Calculated properties

Task: estimate the TPSS result for Ge1 O8 Ti3 (#8) ((100) in-plane biaxial strain of -1.5%).
Answer: calculated band gap 2.66 eV

Q: What does GGA-PBE give for Cu1 Fe1 O1 S1 (#156) (at the lattice parameters of CuFeOSe)?
A: The calculated band gap is 0.00 eV.

Q: What does PBEsol+D3 give for As2 Pb1 Sn1 (#160)?
A: The calculated band gap is 0.19 eV.

Task: estimate the HSEsol result for matlockite-type BaFI (uniaxial ε_[110] = -2.25%, ε⊥ = 0).
Answer: calculated band gap 4.90 eV

Task: estimate the LDA result for S3 Se1 W2 (#156) (under 3 GPa pressure).
Answer: calculated band gap 0.56 eV

Task: estimate the GGA-PBEsol result for Ba2 O9 Sr1 Ti3 (#8) ((001) in-plane biaxial strain of +0.75%).
Answer: calculated band gap 2.07 eV

Task: estimate the PBE0 result for Co1 F4 Li1 (#14) (-2% strain applied along the [100] axis) (remark: not the ground state).
Answer: calculated band gap 4.74 eV

When CdZn3Se4 (alloy, F-43m) is measured, the band gap is 2.46 eV (film, 15 K, photoluminescence).
Q: What does r²SCAN give for CdZn3Se4 (P3m1)?
A: The calculated band gap is 1.46 eV.

Task: estimate the HSE result for a sheet of VCrI6 (remark: doubtful: the run may have ended in a false, metastable or unconverged electronic or spin state).
Answer: calculated band gap 0.00 eV

Task: estimate the r2SCAN0 result for Cs1 F6 Sc1 Tl2 (#87) (under 2 GPa pressure).
Answer: calculated band gap 6.17 eV

Q: What does RPBE give for Al2 Hf1 Ni1 (#139) (under 4.5 GPa pressure)?
A: The calculated band gap is 0.00 eV.

Task: estimate the HSE06@PBE result for a two-dimensional crystal of Hf1 S1 Te1 (biaxially strained in plane by +0.75%).
Answer: calculated band gap 0.75 eV

Q: What does optB86b-vdW give for GeSb2S4 (R-3m) (-0.5% biaxial strain in the (0001) plane)?
A: The calculated band gap is 0.00 eV.

Task: estimate the r2SCAN+D3(BJ) result for Cu2 Hg1 Si1 Te4 (#40).
Answer: calculated band gap 0.30 eV

When GeO2 (P3121) is measured, the band gap is 6.6 eV (hexagonal, quartz type).
Q: What does HSE06@PBE give for alpha-quartz GeO2?
A: The calculated band gap is 5.04 eV.

Q: What does GGA-PBE give for Ge1 Pt2 Si1 (#31) ((010) in-plane biaxial strain of +0.75%)?
A: The calculated band gap is 0.00 eV.

Q: What does HSE give for Ba2 Fe1 O6 Ti1 (#123)?
A: The calculated band gap is 0.00 eV.

Task: estimate the GGA-PBE result for BaAl2PbO6 (R32) (at 4.5 GPa).
Answer: calculated band gap 0.00 eV

Task: estimate the HSE06@PBE result for Ge2 O8 Si1 Sn1 (#10) ((001) in-plane biaxial strain of +1%).
Answer: calculated band gap 3.45 eV

As measured, PbSe (Fm-3m) has a band gap of 0.27 eV (cubic, 300 K).
Q: What does AM05 give for B1 PbSe?
A: The calculated band gap is 0.26 eV.

Q: What does GW (G0W0@PBE) give for Hf2 O6 Ti1 (#139)?
A: The calculated band gap is 3.00 eV.

Q: What does GGA-PBEsol give for As7 Ga8 P1 (#156) ((0001) in-plane biaxial strain of -1.6%)?
A: The calculated band gap is 0.62 eV.

Q: What does HSE give for Mo1 S1 Te3 W1 (#156)?
A: The calculated band gap is 0.67 eV.

Q: What does revTPSS give for Al5 As4 N1 (#160)?
A: The calculated band gap is 0.00 eV.